Task: estimate the r2SCAN+rVV10 result for Ag$_2$SbBr$_6$ [#58].
Answer: nearest-neighbour bond length d(Sb–Br) 2.75 Å and nearest-neighbour bond length d(Ag–Br) 2.77 Å

Q: What does DFT-r2SCAN give for NiRhIr [#107]?
A: The interband part of Im ε(ω) at a photon energy of 0.5 eV is 190, the interband part of Im ε(ω) at a photon energy of 0.75 eV is 108, the interband part of Im ε(ω) at a photon energy of 1 eV is 76, the interband part of Im ε(ω) at a photon energy of 1.25 eV is 53, the interband part of Im ε(ω) at a photon energy of 1.5 eV is 43 and the interband part of Im ε(ω) at a photon energy of 2 eV is 28.

Q: What does r2SCAN+rVV10 give for SrLaAsSe [R3m]?
A: The bulk/shear modulus ratio is 1.56, the longitudinal wave velocity is 4.44 km/s, the transverse sound velocity is 2.61 km/s, the average sound velocity is 2.89 km/s, the T$_D$ is 276 K and the minimal lattice thermal conductivity (k$_{min}$) is 0.55 W m⁻¹ K⁻¹.

Q: What does DFT-HSE06 give for EuBi$_2$S$_4$ [#62]?
A: The calculated band gap is 1.18 eV.

Q: What does DFT-r2SCAN give for VGaAl [#139]?
A: The elastic stiffness constant C$_{11}$ is 167 GPa, the elastic stiffness constant C$_{12}$ is 134 GPa, the elastic stiffness constant C$_{13}$ is 51.3 GPa, the elastic stiffness constant C$_{33}$ is 322 GPa, the elastic stiffness constant C$_{44}$ is 45.1 GPa and the elastic stiffness constant C$_{66}$ is 115 GPa.

Q: What does DFT-r2SCAN give for Zr2CoPt3Si4 [P-4m2]?
A: The rigidity modulus is 91.2 GPa, the E-modulus is 235 GPa, the Poisson's ratio is 0.29, the calculated density is 10 g/cm^3, the modulus of hydrostatic compression is 182 GPa and the Ranganathan–Ostoja-Starzewski anisotropy index is 0.12.

Task: estimate the DFT-r2SCAN result for La$_2$Rh$_4$Sn$_3$Bi [#115].
Answer: number of 5d electrons per lanthanum atom in filled states 2.0, lanthanum 5d band centre (filled states only, Fermi level at zero) -2.36 eV, number of 4f electrons per lanthanum atom in filled states 0.2, lanthanum 4f band centre (filled states only, Fermi level at zero) -1.65 eV, number of 4d electrons per rhodium atom in filled states 8.5 and rhodium 4d band centre (filled states only, Fermi level at zero) -2.45 eV

Task: estimate the r2SCAN+rVV10 result for NaAm$_3$I$_8$ [#166].
Answer: density of states at the Fermi level with spin-orbit coupling 1.45 per eV per atom

Q: What does r2SCAN+U give for NaAgCrCl$_6$ [#5]?
A: The n-type DOS effective mass is 16 m₀, the effective density of states at the conduction band edge at room temperature is 1.5e+21 cm^-3, the separation between the lowest conduction band and the next one of the same spin is 0.00 eV, the hole mass is 22 m₀, the hole DOS mass m$_{dh}$ is 11 m₀ and the hole effective density of states (Nv) at room temperature is 8.8e+20 cm^-3.

Task: estimate the r2SCAN+rVV10 result for ZrSe$_2$Br$_2$ [#2].
Answer: hull distance 0.0 meV/atom, crystal binding energy relative to isolated atoms 4.17 eV/atom and calculated density 4.87 g/cm^3

Task: estimate the DFT-r2SCAN result for Hf2Ru5GaSi2 [P4/mbm].
Answer: (ρλ)_max (worst transport axis) 45.6 ×10⁻¹⁶ Ω m²

Task: estimate the DFT-HSE06 result for GaTa4Te6Se2 [Imm2].
Answer: calculated minimum vertical gap between the valence and conduction bands 0.62 eV

Q: What does DFT-r2SCAN give for Ba$_2$CeThN$_4$ [#10]?
A: The main component V$_{zz}$ of the EFG tensor at Th is 43.7 ×10²¹ V/m², the Th-site field-gradient asymmetry parameter is 0.07, the absolute value of eQV_zz/h at the thorium nucleus is 3283 MHz and the Th NQR frequency ν$_{NQR}$ (highest line) is 984 MHz.

Q: What does DFT-r2SCAN give for YbCoIn$_5$ [#123] (remark: metallic, and in good metals electrons carry most of the heat)?
A: The bulk/shear modulus ratio is 1.68, the longitudinal wave velocity is 3.66 km/s, the transverse sound velocity is 2.11 km/s, the average sound velocity is 2.34 km/s, the T$_D$ is 249 K and the minimal lattice thermal conductivity (k$_{min}$) is 0.56 W m⁻¹ K⁻¹.
In experiments on YbCoIn5 (P4/mmm), the Debye temperature is 216 K (single crystal, calorimetric, T^3 term of heat-pulse specific heat below about 6 K).

Task: estimate the DFT-HSE06 result for RbNaZn$_2$P$_2$ [#164].
Answer: calculated minimum vertical gap between the valence and conduction bands 1.62 eV and calculated E$_g$^SOC 1.60 eV

Task: estimate the r2SCAN+rVV10 result for Ag$_3$Cl$_3$F [#63].
Answer: ħω_p 2.63 eV, rms Fermi velocity ⟨v_F²⟩^(1/2) 4.06 ×10⁵ m/s, λ × ρ$_0$ 30.4 ×10⁻¹⁶ Ω m², min. plasma freq. 0.37 eV, largest principal plasma frequency 4.00 eV and best-axis ρλ 13.2 ×10⁻¹⁶ Ω m²